According to SCAN+rVV10, MgGeZnSe3 in P3m1 (at 0.5 GPa) has a mean atomic volume of 20 Å³ per atom.
According to SevenNet-l3i5 (machine-learned potential), YGeTaO$_{6}$ in P312 (-2% biaxial strain in the (0001) plane) has a mean atomic volume of 12 Å³ per atom.
At the rev-vdW-DF2 level, LiAuH2S2 in Pm shows a mean atomic volume of 16 Å³ per atom.
At the PET-MAD-S 1.6 (machine-learned potential) level, Fr$_{3}$CuAg$_{2}$Bi$_{2}$ in P$\bar{1}$ (P-1 order with 67% unlike pairs) shows a mean atomic volume of 39 Å³ per atom.
According to DFT (PBEsol), MoW$_{2}$Al$_{6}$ in C222 has a mean atomic volume of 15 Å³ per atom.
According to optB88-vdW, Hf2SnSe6 in P-31m has a mean atomic volume of 26 Å³ per atom.
According to HSE06 hybrid DFT, Hf$_{2}$RuPdP$_{2}$ in P$\bar{4}$m2 has a mean atomic volume of 17 Å³ per atom.
At the r²SCAN+rVV10 level, Cu$_{4}$Zn$_{3}$ in Immm (at 7.5 GPa) shows a mean atomic volume of 12 Å³ per atom.
At the r2SCAN meta-GGA level, Rh2CuNiAl2 in Cmcm shows a mean atomic volume of 15 Å³ per atom.
According to r2SCAN meta-GGA, IrCo2RuSi4 in Pmmm (at 5 GPa) has a mean atomic volume of 12 Å³ per atom.
At the vdW-DF-cx level, NaAg3ZrSe2S2 in Cmm2 shows a mean atomic volume of 26 Å³ per atom.
At the r2SCAN meta-GGA level, LaSc3O6 in Imm2 (-0.5% biaxial strain in the (010) plane) shows a mean atomic volume of 13 Å³ per atom.
At the r²SCAN+rVV10 level, carbon ditelluride in Pbcn (at 2 GPa) shows a mean atomic volume of 29 Å³ per atom.
At the PET-OMAD-S+D3(BJ) (machine-learned potential) level, In$_{2}$SeS in P$\bar{6}$m2 shows a mean atomic volume of 26 Å³ per atom.
According to DFT (PBEsol), chalcopyrite cadmium germanium arsenide (+1.5% biaxial strain in the (110) plane) has a mean atomic volume of 25 Å³ per atom.
According to OFR2, LuAu$_{2}$ in P6/mmm (+3.6% uniaxial strain along [0001]) has a mean atomic volume of 21 Å³ per atom.
According to r²SCAN+D3(BJ), GeCl3 in R-3 (at 2 GPa) has a mean atomic volume of 26 Å³ per atom.
At the GFN1-xTB (tight binding) level, Pt$_{7}$Pd in Fm$\bar{3}$m shows a mean atomic volume of 17 Å³ per atom.
At the PET-MAD-S 1.6+D3(BJ) (machine-learned potential) level, C$_{2}$H$_{8}$ClN in C2/m shows a mean atomic volume of 9 Å³ per atom.
According to SevenNet-l3i5 (machine-learned potential), La5P4Sb in R-3m has a mean atomic volume of 29 Å³ per atom.
According to vdW-DF-cx, L12 CoPt$_{3}$ (-1% biaxial strain in the (110) plane) has a mean atomic volume of 14 Å³ per atom. Experiment gives unstrained CoPt3 (Pm-3m) a volume of 14.06 Å³/atom (diffraction).
At the DFT (PBEsol) level, Fe6NiPtN2 in I4/mmm shows a mean atomic volume of 11 Å³ per atom.
At the HSE06 hybrid DFT level, Au$_{3}$AgIn$_{3}$Sn$_{2}$ in C222$_{1}$ shows a mean atomic volume of 24 Å³ per atom.
At the r2SCAN meta-GGA level, Cu9In2Ge in I4/mmm (I4/mmm order with 67% unlike pairs) shows a mean atomic volume of 13 Å³ per atom.